1. orthorhombic ordered Hf0.25Ti0.75O2 (Cmmm), +1.5% biaxial strain in the (100) plane: DFT (r2SCAN) (remark: doubtful) m_e* 1.14 m_e
2. zinc-blende ZnS (F-43m): PET-MAD-S 1.6+D3(BJ) (machine-learned potential) atomic volume 19.3 Å3/atom; vs observed: volume 20.51 Å³/atom (diffraction)
3. trigonal ScGaAl2N4 (P3m1): DFT (LDA) calculated band gap 3.05 eV
4. monoclinic OsRuAs4 (P2/m), +0.75% uniaxial strain along [001]: GW (G₀W₀@PBE) calculated smallest valence-to-conduction band gap at the same k-point 1.188 eV
5. trigonal Ga5InN4As2 (P3m1): PET-MAD-S 1.6 (machine-learned potential) elastic modulus C44 1.13 GPa, Poisson's ratio (Voigt–Reuss–Hill average) 0.403
6. cubic PbHfO3 (Pm-3m): LAK (remark: without LO-TO splitting) ω_max(Γ) 552 cm-1
7. spinel MnIn2O4: DFT (PBEsol) (remark: doubtful: the gap is so narrow that the bands may be crossed or inverted) calculated smallest valence-to-conduction band gap at the same k-point 0.157 eV
8. TlSe-type TlInTe2: rSCAN atomic volume 34.0 Å3/atom; vs observed: volume 32.38 Å³/atom (diffraction)
9. tetragonal Fe2Co3Ga (P4/mmm), +3% biaxial strain in the (100) plane, other dimensions held: DFT (PBEsol) magnetic moment per atom 1.63 Bohr magnetons per atom
10. monoclinic GeSi2N4 (Pm), -2% biaxial strain in the (100) plane: PBE+D3 hole effective mass (harmonic mean over directions) 1.163 m_e
11. tetragonal PbSnSeTe (P4/mmm), -1.5% uniaxial strain along [100]: PET-MAD-S 1.6 (machine-learned potential) atomic volume 31.3 Å3/atom
12. GeS, 2D sheet, +1.6% uniaxial strain in its plane, at right angles to a shortest lattice vector: WC hole effective mass (harmonic mean over directions) 0.206 m_e
13. realgar (AsS): HSE06@PBE calculated smallest valence-to-conduction band gap at the same k-point 2.434 eV
14. cubic BaPbO3 (Pm-3m): DFT (r2SCAN) calculated band gap 0.00 eV
15. cubic BaTiO3 (Pm-3m), +5.4% shear strain between [001] and [110]: DFT (PBE) E(ε) − E(0) 14.38 meV atom⁻¹, τ_shear 6.562 GPa
16. cubic Ba2SnTiO6 (Fm-3m): vdW-DF-C09 wavenumber of the lowest-lying optical phonon at the Brillouin zone centre (negative if imaginary) 127.6 cm-1